DFT results

| compound | space group | case | theory | remark | result | observed |
|---|---|---|---|---|---|---|
| β-gallium sesquiselenide | No. 9 | uniaxial strain ε = +0.5% along [010] | SevenNet-0 (machine-learned potential) | - | volume per atom 26.1 Å³ per atom | unstrained Ga2Se3 (Cc): volume = 24.56 Å³/atom (diffraction) |
| tetragonal CaCuAsF | No. 129 | - | r²SCAN | - | density 5.021 g cm⁻³; average nearest-neighbor distance 2.383 Å; cell length a 3.797 Å; c 9.065 Å; ⟨dNN⟩ (Ca site, 4-fold coordination) 2.319 Å | - |
| rhombohedral B2AsBi | No. 160 | uniaxial strain ε = -1% along [11-20] | r²SCAN | - | total energy per atom referenced to zero strain 1.152 meV per atom; stress along the uniaxial loading direction (positive for tension) -2.183 GPa | - |
| cubic Ag3NO4 | No. 215 | - | r²SCAN | - | density of states within about 0.2 eV of the Fermi energy 0.069 states/eV per atom | - |
| orthorhombic MgGe2O5 | No. 63 | - | rigid-ion Morse (force field) | without LO-TO splitting | top zone-centre optical mode 926 cm^-1 | - |
| orthorhombic CdCoF5 | No. 71 | antiferromagnetic order between adjacent (001) planes | r²SCAN | - | largest local magnetic moment (spin contribution) 3.263 μB; energy difference ΔE relative to the calculation started from ferromagnetic (FM) order -3.99 meV per Co atom | - |
| Ru2CuAl6 | C2/m | - | vdW-DF-cx | - | density of states within about 0.2 eV of the Fermi energy 0.212 states/eV per atom | - |
| NbAgSi2 | P4/nmm | - | HSE | - | density of states within about 0.2 eV of the Fermi energy 0.144 states/eV per atom; arithmetic mean of the Voigt and Reuss shear moduli 83.12 GPa; Hill Young's modulus EH 212.1 GPa; elastic constant C11 261.8 GPa; elastic constant C12 170.4 GPa; elastic constant C13 86.27 GPa | - |